Q: What does DFT-PBEsol give for cuprite (red copper oxide)?
A: The calculated energy band gap is 0.55 eV.
Experiment gives Cu2O (Pn-3m) a band gap of 2.17 eV (cuprite, single crystal, 1.2 K, optical absorption).

Q: What does rev-vdW-DF2 give for HfTiS4 in P-3m1, no. 164 ((0001)-plane biaxial strain: +2%, cell clamped out of plane)?
A: The calculated energy band gap is 0.28 eV.